hexagonal CsSrCO3F (space group No. 187) was studied in GGA-PBEsol, where its mean atomic volume equals 17.3 Å^3/atom.
Within GGA-PBEsol, BVO4 (space group I41/amd) is found to have a mean atomic volume of 7.9 Å^3/atom.
tetragonal TaMo4 (space group No. 139) was studied in vdW-DF3-opt1, where its mean atomic volume equals 15.8 Å^3/atom.
TiFeIrIn (space group F-43m) was studied in PET-OMat-S (machine-learned potential), where its mean atomic volume equals 15.1 Å^3/atom.
orthorhombic WMoRu4Ir2 (space group No. 38) was studied in GGA-PBEsol, where its mean atomic volume equals 13.9 Å^3/atom.
monoclinic Ga4Te3SSe2 (space group No. 8) was studied in HSE, where its mean atomic volume equals 32.3 Å^3/atom.
Within GGA-PBEsol, α-germanium telluride (space group No. 160) ((10-10)-plane biaxial strain: -0.8%) is found to have a mean atomic volume of 25.9 Å^3/atom. Experiment gives unstrained GeTe (Fm-3m) a volume of 26.81 Å³/atom (diffraction).
γ′-NbCo3 was studied in HISS, where its mean atomic volume equals 11.3 Å^3/atom.
tetragonal CaTiIr2Ge (space group No. 119) was studied in PET-OMat-S (machine-learned potential), where its mean atomic volume equals 18.9 Å^3/atom.
KTl3F4 (space group Pm) was studied in AM05, where its mean atomic volume equals 22.0 Å^3/atom.
NiAuTe (space group P4/nmm) was studied in MACE-MPA-0 (machine-learned potential), where its mean atomic volume equals 19.2 Å^3/atom.
Within r²SCAN, orthorhombic Ga2SeTe2 (space group No. 44) is found to have a mean atomic volume of 30.3 Å^3/atom.
Within HSE, monoclinic LaAlSeS (space group No. 6) is found to have a mean atomic volume of 23.6 Å^3/atom.
Sb2S3 (space group P-3m1) was studied in rev-vdW-DF2, where its mean atomic volume equals 24.9 Å^3/atom. Experiment gives Sb2S3 (Pnma) a volume of 24.33 Å³/atom (225 K, diffraction).
η-AuSn4 (space group No. 68) (under uniaxial strain of +1.6% in the [001] direction) was studied in r²SCAN+SOC, where its mean atomic volume equals 25.6 Å^3/atom. Measurements on unstrained AuSn4 (Aea2) find a volume of 24.84 Å³/atom (diffraction).
Within vdW-DF2, tetragonal MgCdGe2As4 (space group No. 82) (under 1 GPa pressure) is found to have a mean atomic volume of 27.6 Å^3/atom.